| compound | symmetry | system | functional | volume [Å³ per atom] | experiment |
|---|---|---|---|---|---|
| WMo6C7 | P-6m2 | 6 GPa | DFT (PBEsol) | 10.0 | - |
| TaNbCN | R3m | +2% isotropic strain within the (10-10) plane | DFT (PBEsol) | 11.1 | - |
| ordered CuGa0.5Al0.5O2 | P-3m1 | +1% isotropic strain within the (0001) plane | DFT (PBEsol) | 10.6 | - |
| NbMoCN | R3m | -1% isotropic strain within the (0001) plane | WC | 10.6 | - |
| Mg2Zn4SSe5 | P3m1 | +1.6% isotropic strain within the (0001) plane | DFT (LDA) | 23.4 | - |
| D022 VPd3 | I4/mmm | -2.4% biaxial strain in the (001) plane | DFT (PBEsol) | 13.7 | unstrained VPd3 (I4/mmm): volume 14.34 Å³/atom (diffraction) |
| Pb6SnS7 | R-3m | 3 GPa | PET-MAD-S 1.6 (machine-learned potential) | 25.2 | - |
| CsCl-type TiRu | - | - | LAK | 15.0 | volume 14.42 Å³/atom (diffraction) |